At the LDA level, tetragonal Tl₆SI₄ (P4/mnc) shows a lattice constant a of 8.828 Å and a lattice constant c of 9.366 Å. Measurements on Tl6SI4 (P4/mnc) find a = 9.176, c = 9.588 Å (293 K, diffraction).
At the r2SCAN level, D024 TiPd₃ shows a lattice constant a of 5.508 Å and a lattice constant c of 8.996 Å. In the lab, it shows a = 5.489, c = 8.964 Å (DO24).
According to PBEsol, NaCl-type lanthanum monosulphide has a formation energy of -2.24 eV per atom. Experimentally, it has a formation enthalpy of -456 kJ/mol, or -2.363 eV/atom (298 K).
According to optB86b-vdW, caesium nitrate-II has a lattice constant a of 10.819 Å and a lattice constant c of 7.660 Å. Experiment gives it a = 10.95, c = 7.8 Å (diffraction).
At the r²SCANh level, olivine-type cadmium orthogermanate (Pnma) shows a lattice constant a of 11.156 Å, a lattice constant b of 6.580 Å and a lattice constant c of 5.204 Å. When it is measured, a = 11.12, b = 6.57, c = 5.19 Å (diffraction, on the paper's own axes).
At the r2SCAN level, zinc-blende aluminium phosphide shows a static dielectric constant of 9.5. When it is measured, the static permittivity is 9.8 (zincblende, 298 K).
According to revTPSS, tetragonal TlAgTe₂ (thallium silver telluride) (I4̄m2) has a formation energy of 0.00 eV per atom. Experimentally, it has a formation enthalpy of -71.51 kJ/mol (298 K, EMF).
According to BEEF-vdW, FeI2 (P-3m1) has a formation energy of -0.14 eV per atom. In the lab, FeI2 (P-3m1) shows a formation enthalpy of -113 kJ/mol (298 K).
At the PBE level, orthorhombic barium diiodide shows a lattice constant a of 8.969 Å, a lattice constant b of 5.430 Å and a lattice constant c of 10.840 Å. Experimentally, BaI2 (Pnma) has a = 8.922, b = 5.304, c = 10.695 Å (quoted from Brackett et al., on the paper's own axes).
According to MS2, tetragonal dodecacalcium hepta-aluminate (I4̄) has a formation energy of -3.12 eV per atom. Experimentally, Ca12Al14O33 (I-43d) has a formation enthalpy of -19374 kJ/mol, or -3.4034 eV/atom (298 K).
At the BLYP level, NaCl-type ytterbium monoarsenide shows an elastic constant C33 of 118 GPa, an elastic constant C44 of 17.1 GPa and an elastic constant C66 of 17.1 GPa. Experimentally, it has a C44 of 47 GPa (NaCl structure, single crystal, Brillouin scattering).
According to BLYP, spinel FeV₂O₄ has a spin moment of Fe of 3.14 μB and a spin moment of V of 1.52 μB. In experiments on it, the ordered moment is 0.85 μB (spinel, for V).